formula & symmetry & system & theory & remark & result & lab value \\
\hline
Hf2CoPd & Amm2 & - & DFT-PBEsol & - & density of states within about 0.4 eV of the Fermi level 0.718 states/eV per atom & - \\
sodium niobium oxide (NaNbO3) & P4mm & - & HSE06+BSE & - & median energy of the optical transitions 6.040 eV & - \\
CVMo & P3m1 & superlattice period 1 + 1 & rev-vdW-DF2 & - & calculated band gap 0.00 eV & CVMo (hexagonal): band gap 0 eV (a metal, no gap) \\
Sr3Zn & P4/mmm & - & BEEF-vdW & - & density of states within about 0.4 eV of the Fermi level 1.029 states/eV per atom & - \\
chromium thiochloride (CrSCl) & - & ultrathin sheet, 2L, parallel orientation, Cl eclipsing Cl & LDA (VWN) & - & largest spin moment on one atom 2.796 μB & - \\
ordered Ba0.5Sr0.5Ni3 & R-3m & superlattice period 1 + 1 & MS-PBEl & doubtful: it includes the strain energy of another functional's geometry & formation energy 0.05 eV/atom & - \\
Ti6SnPb & P-3 & 3 + 3 superlattice & r2SCAN+rVV10 & - & density of states within about 0.4 eV of the Fermi level 1.365 states/eV per atom & - \\
YPtSiGe & Amm2 & superlattice period 1 + 1 & vdW-DF-cx & - & density of states within about 0.4 eV of the Fermi level 0.332 states/eV per atom & - \\
FeNi4 & I4/m & - & DFT-r2SCAN & - & density of states within about 0.4 eV of the Fermi level 0.935 states/eV per atom; spin polarisation near the Fermi level -70.22 %; largest spin moment on one atom 3.040 μB & - \\
C15 ZrMn2 & - & - & DFT (LDA) & - & net magnetic moment 0.26 μB/atom & - \\
ordered Si0.5Ge0.5S2 & P-3m1 & superlattice period 1 + 1 & DFT (LDA) & - & bulk modulus 47 GPa & - \\
ordered Ta0.5Nb0.5Al3 & P4/nmm & superlattice period 2 + 2 & MS-PBEl & - & calculated band gap 0.00 eV & - \\
PbSnSe2 & - & ultrathin sheet & DFT-HSE06 & doubtful & ionization energy 6.16 eV & - \\
ReGaSi & P4/nmm & - & RPA@r2SCAN & - & formation energy -0.32 eV/atom & - \\
L12 VCo3 & - & - & DFT-HSE06 & - & calculated band gap 0.00 eV & - \\
monoclinic CoGe & C2/m & - & DFT-HSE06 & - & calculated band gap 0.00 eV & CoGe (P213): band gap 0 eV (metallic, no gap) \\